Calculated properties

Calculations on PdNiGeSi in Pmc21 with DFT-PBE yield a lattice parameter a of 3.469 Å, a unit cell dimension b of 6.062 Å, a c-axis lattice parameter of 5.480 Å, a density of 7.662 g/cm^3, a mean nearest-neighbor separation of 2.374 Å and a minimum nearest-neighbour distance of 2.355 Å.

With DFT-PBEsol, we obtain for ordered Ge2.5Si0.5N4 in R-3m, rhombohedral a lattice parameter a of 5.764 Å and a c-axis lattice parameter of 14.10 Å.

With DFT-PBEsol, we obtain for Bi substituting for Si (site 3 of 4) in SiO2 in P1 (25% Bi) a lattice parameter a of 5.025 Å, a unit cell dimension b of 7.824 Å, a c-axis lattice parameter of 7.370 Å, a mean distance between the dopant and its 4 nearest neighbours of 2.119 Å and a lattice volume change on a per-atom basis of 10.18 %.

With DFT (r2SCAN), we obtain for ordered Ta0.5Nb0.5N in P-6m2, hexagonal a lattice parameter a of 2.960 Å and a c-axis lattice parameter of 5.601 Å.

Calculations on Hf substituting for Ti in TiSiO4 in C2 (1 in 6) with DFT-PBEsol yield a lattice parameter a of 9.188 Å, a unit cell dimension b of 5.200 Å, a c-axis lattice parameter of 9.240 Å, a mean distance between the dopant and its 4 nearest neighbours of 1.934 Å and a lattice volume change on a per-atom basis of 1.495 %.

With DFT-PBEsol, we obtain for a (0001) thin film of AgAu2 (parent-cubic {111} orientation, with a thickness of about 14 Å) a lattice parameter a of 2.864 Å, a mean nearest-neighbor separation of 2.862 Å and a thickness excluding van der Waals radii of 11.79 Å.

Calculations on C5Ge3Si8 in P-4, tetragonal with DFT-PBEsol yield a lattice parameter a of 4.807 Å and a c-axis lattice parameter of 9.418 Å.

With DFT-PBE, we obtain for WCrB8 in C2/m a lattice parameter a of 7.474 Å, a unit cell dimension b of 2.926 Å, a c-axis lattice parameter of 7.444 Å and an interaxial angle β in the conventional cell of 98.37 deg.

With DFT-PBEsol, we obtain for C15 Ir2Y in Fd-3m, cubic a lattice parameter a of 7.495 Å. In the lab, it shows a = 7.524 Å (C15 Cu2Mg type).

With rVV10, we obtain for Br6Ge2Mg in P-3m1, trigonal a lattice parameter a of 3.988 Å and a c-axis lattice parameter of 18.96 Å.

With DFT-PBEsol, we obtain for ordered In0.8Al0.2As in I-4m2, tetragonal a lattice parameter a of 4.251 Å, a c-axis lattice parameter of 29.96 Å, a density of 5.279 g/cm^3, a mean nearest-neighbor separation of 2.587 Å and a minimum nearest-neighbour distance of 2.497 Å.

With rev-vdW-DF2, we obtain for Ti substituting for Sb (site 1 of 2) in GeSb2Se4 in R3m (25% Ti) a lattice parameter a of 3.923 Å, a c-axis lattice parameter of 39.57 Å, a mean distance between the dopant and its 6 nearest neighbours of 2.673 Å and a lattice volume change on a per-atom basis of -3.322 %.

Calculations on Ni4Pd in C2/m, monoclinic with DFT-PBE yield a lattice parameter a of 4.477 Å, a unit cell dimension b of 2.587 Å, a c-axis lattice parameter of 10.44 Å, a density of 9.473 g/cm^3, a mean nearest-neighbor separation of 2.493 Å and a mean bond length at the Pd site for 12-fold coordination of 2.624 Å.

With DFT-PBE, we obtain for AuCuFe2Ni2 in Pm, monoclinic a lattice parameter a of 4.467 Å, a unit cell dimension b of 2.659 Å, a c-axis lattice parameter of 6.427 Å and an interaxial angle β in the conventional cell of 91.14 deg.

Calculations on Mo replacing Nb in Co4NbTi in F-43m, cubic (on 1 of 4 sublattice sites) with DFT-PBE yield a lattice parameter a of 6.667 Å, a mean distance between the dopant and its 16 nearest neighbours of 2.775 Å and a lattice volume change on a per-atom basis of -0.657 %.

With DFT-PBEsol, we obtain for ordered Sn0.5Ge0.5 in R-3m, rhombohedral a lattice parameter a of 4.322 Å, a c-axis lattice parameter of 21.17 Å, a density of 5.568 g/cm^3, a mean nearest-neighbor separation of 2.556 Å and a shortest distance between non-H atoms of 2.465 Å.

Calculations on Zr replacing Sc in AlGa2O6Sc in R3, rhombohedral (on 1 of 4 sublattice sites) with DFT-PBE yield a lattice parameter a of 5.127 Å, a c-axis lattice parameter of 13.65 Å, a mean distance between the dopant and its 6 nearest neighbours of 2.126 Å and a lattice volume change on a per-atom basis of 2.008 %.

Calculations on Zn replacing Fe in BaFe2S4 in P63, hexagonal (on 1 of 8 sublattice sites) with DFT-PBEsol (remark: doubtful) yield a lattice parameter a of 5.982 Å, a c-axis lattice parameter of 11.04 Å and a lattice volume change on a per-atom basis of 0.794 %.

With DFT-PBE, we obtain for Cl6CsKSn in F-43m, cubic a lattice parameter a of 10.47 Å, a density of 2.911 g/cm^3, a mean nearest-neighbor separation of 2.745 Å and a minimum nearest-neighbour distance of 2.471 Å.

With DFT-PBEsol, we obtain for NiAs-type CuSn a lattice parameter a of 4.120 Å, a c-axis lattice parameter of 4.981 Å, a density of 8.267 g/cm^3, a mean nearest-neighbor separation of 2.588 Å and a minimum nearest-neighbour distance of 2.490 Å. In the lab, it shows a = 4.198, c = 5.096 Å (NiAs type, 298 K).

With DFT (r2SCAN), we obtain for O6PbSrTi2 in P4/mmm, tetragonal a lattice parameter a of 3.926 Å, a c-axis lattice parameter of 7.857 Å, a density of 6.672 g/cm^3, a mean nearest-neighbor separation of 2.121 Å and a mean bond length at the Pb site for 12-fold coordination of 2.794 Å.

Calculations on Si replacing C in CHf2In MAX phase (on 1 of 8 sublattice sites) with DFT (r2SCAN) yield a lattice parameter a of 3.355 Å, a c-axis lattice parameter of 14.82 Å, a mean distance between the dopant and its 6 nearest neighbours of 2.455 Å and a lattice volume change on a per-atom basis of 3.084 %.

Calculations on P replacing Ge (site 3 of 3) in ordered Ge0.75Si0.25 in Pmm2, orthorhombic (-3% biaxial strain in the (100) plane (cubic {110}), 1 in 48 substituted) with DFT-PBEsol yield a lattice parameter a of 3.858 Å, a unit cell dimension b of 4.036 Å, a c-axis lattice parameter of 5.441 Å, a mean distance between the dopant and its 4 nearest neighbours of 2.356 Å and a lattice volume change on a per-atom basis of 0.018 %.

With DFT-PBEsol, we obtain for Ge replacing P (next to 1 Ga and 3 In) in ordered In0.5Ga0.5P in R3m, rhombohedral (Ge doping level: 6.25%) a lattice parameter a of 3.990 Å, a c-axis lattice parameter of 39.68 Å, a mean distance between the dopant and its 4 nearest neighbours of 2.508 Å and a lattice volume change on a per-atom basis of 0.560 %.

Calculations on beta-ZrSi in Cmcm with DFT-PBEsol yield a lattice parameter a of 3.727 Å, a unit cell dimension b of 9.879 Å, a c-axis lattice parameter of 3.744 Å, a density of 5.748 g/cm^3, a mean nearest-neighbor separation of 2.578 Å and a minimum nearest-neighbour distance of 2.434 Å. In the lab, it shows a = 3.752, b = 9.9, c = 3.749 Å (powder, Debye-Scherrer X-ray diffraction, on the paper's own axes). In the lab, ZrSi (B27, Pnma) shows a density of 5.69 g/cm³ (calculated from X-ray cell).

Calculations on Mo3S3Te5W in Cm, monoclinic with r2SCAN+rVV10 yield a lattice parameter a of 27.91 Å, a unit cell dimension b of 3.402 Å and a c-axis lattice parameter of 5.863 Å.

With DFT-PBEsol, we obtain for Bi substituting for Si in SnSiO4 in Cmmm (1 in 4) a lattice parameter a of 6.529 Å, a unit cell dimension b of 6.537 Å, a c-axis lattice parameter of 3.047 Å, a mean distance between the dopant and its 6 nearest neighbours of 2.174 Å and a lattice volume change on a per-atom basis of 8.921 %.

With DFT-PBEsol, we obtain for Al4CuRu in I422, tetragonal a lattice parameter a of 5.943 Å and a c-axis lattice parameter of 5.120 Å.

Calculations on a (010) thin film of TaW (parent-cubic {110} orientation, with a thickness of about 12 Å) with DFT-PBE yield a lattice parameter a of 3.239 Å, a unit cell dimension b of 4.557 Å, a mean nearest-neighbor separation of 2.761 Å and a thickness excluding van der Waals radii of 9.259 Å.

Calculations on N replacing O in ordered Mg0.5Zn0.5O in P-4m2, tetragonal (on 1 of 16 sublattice sites) with DFT-PBE yield a lattice parameter a of 3.280 Å, a c-axis lattice parameter of 4.589 Å, a mean distance between the dopant and its 4 nearest neighbours of 2.023 Å and a lattice volume change on a per-atom basis of 0.579 %.

With DFT (r2SCAN), we obtain for S replacing Se (site 8 of 8) in Cd5Hg2Se8Zn in P1, triclinic (on 1 of 16 sublattice sites) a lattice parameter a of 4.287 Å, a unit cell dimension b of 8.229 Å, a c-axis lattice parameter of 13.36 Å, a mean distance between the dopant and its 4 nearest neighbours of 2.561 Å and a lattice volume change on a per-atom basis of -0.801 %.

Calculations on rock-salt SbY in Fm-3m, cubic with DFT-PBEsol yield a lattice parameter a of 6.118 Å. Measurements on SbY (Fm-3m) find a = 6.163 Å (rock salt, powder XRD refinement).